Formula	Symmetry	System	Method	Remark	Result	expt.
Heusler Co2NbAl	Fm-3m	(331) surface	DFT (r2SCAN)	-	surface energy γ 2.9 J/m²	-
CsTi3O6	Immm	-	hybrid DFT (HSE06)	-	calculated band gap 0.5 eV	-
Sr2CuInO4 (strontium copper indium oxide)	P2_1/c, no. 14	-	DFT (r2SCAN)	-	calculated band gap 2.1 eV	-
(101) intermetallic CaIr2Be2 surface	I4/mmm, no. 139	-	DFT (r2SCAN)	-	vacuum work function 2.7 eV	-
TiW4C5 (titanium tungsten carbide)	P6_3/mmc, no. 194	compare: mixture	PBEsol against the same mixture relaxed again	-	E(compound) − E(competing-phase mixture) in PBEsol -5 meV per atom	-
Cu3SbTe4	Pmn2_1, no. 31	-	DFT (r2SCAN)	-	total magnetic moment per atom 0.0 μ_B/atom	-
half-Heusler SnAuY	-	-	DFT (r2SCAN)	-	cell volume per atom 25 Å³ per atom	SnAuY (P63mc): volume 22.87 Å³/atom (diffraction)
Ba24LiSb6I29	P1, no. 1	-	HSEsol	-	total magnetic moment per atom 0.0 μ_B/atom	-
HfTi7N8 (hafnium titanium nitride)	Fm-3m, no. 225	-	revTPSS	-	total magnetic moment per atom 0.0 μ_B/atom	-
(100) Zn3SbTe2 surface	Cmc2_1, no. 36	-	r2SCAN+rVV10	-	vacuum work function 5.1 eV	-
PbZn31S32 (lead zinc sulfide)	P-43m, no. 215	-	DFT (r2SCAN)	-	total magnetic moment per atom 0.0 μ_B/atom	-
BaTiN2 (barium titanium nitride)	P4/nmm, no. 129	(001) slab	DFT-PBEsol	-	surface energy γ 0.4 J/m²	-
ScHf3P4 (scandium hafnium phosphide)	Pm-3m, no. 221	compare: mixture	RPBE	-	V_RPBE 18.45 Å³ per atom; energy of formation E_f at the RPBE level -1.280 eV per atom	-
intermetallic Sr5In	P2_1/c, no. 14	-	DFT (r2SCAN)	-	formation energy per atom -0.2 eV per atom	-
LiMgAlP2 (lithium magnesium aluminum phosphide)	P-4m2, no. 115	-	DFT (r2SCAN)	-	formation energy per atom -0.7 eV per atom	-
Sc3Hf7C9 (scandium hafnium carbide)	R-3m, no. 166	-	DFT (r2SCAN)	the magnetic order is undecided	largest atomic magnetic moment 0.01 Bohr magnetons; spontaneous magnetization 0.02 T; absolute value of the spin polarization at EF 48 %	-
(010) intermetallic Y2PdSn6 surface	Cmmm, no. 65	-	DFT (r2SCAN)	-	surface energy γ 0.9 J/m²	-
Mg2MnN2 (magnesium manganese nitride)	C2/m, no. 12	(001) slab	r2SCAN+rVV10	may be polar	surface energy γ 1.0 J/m²	-
Ru4TiBa6CsO18	P3m1, no. 156	-	r2SCAN+rVV10	-	formation energy per atom -2.3 eV per atom	-
SrCuO2 (strontium copper oxide)	Cmcm, no. 63	-	hybrid DFT (HSE06)	-	calculated direct band gap 3.48 eV	band gap 1.42 eV (single crystal, 300 K, polarized absorption)
MgZn4S5 (magnesium zinc sulfide)	P3m1, no. 156	-	DFT (r2SCAN)	-	cell volume per atom 20 Å³ per atom	-
intermetallic LiNi2Ga3	P4/mmm, no. 123	-	DFT (r2SCAN)	-	ρ 7.41 g/cm³; formation energy with respect to competing phases 73 meV per atom; cohesion energy 3.57 eV per atom; N(EF) 0.25 per eV per atom	-
Sb5O6Cl3	R-3, no. 148	-	hybrid DFT (HSE06)	-	formation energy per atom -1.1 eV per atom	-
ZrTi3C2 (zirconium titanium carbide)	P-3m1, no. 164	-	DFT (r2SCAN)	-	cell volume per atom 14 Å³ per atom	-